First-principles data

According to optB88-vdW, rock-salt ScN (Fm-3m) (+1.5% biaxial strain in the (110) plane) (remark: without LO-TO splitting) has a highest-frequency Γ mode without LO–TO splitting of 274 cm⁻¹. In the lab, ScN (Fm-3m) shows a highest zone-centre phonon of 340.7 cm⁻¹ (film, spectroscopic ellipsometry).
At the r²SCAN level, PdCuZnAl (P4mm) shows a product of resistivity and electron mean free path in the ab plane of 8.380 10⁻¹⁶ Ω m² and a ρλ along the c-axis of 9.266 10⁻¹⁶ Ω m².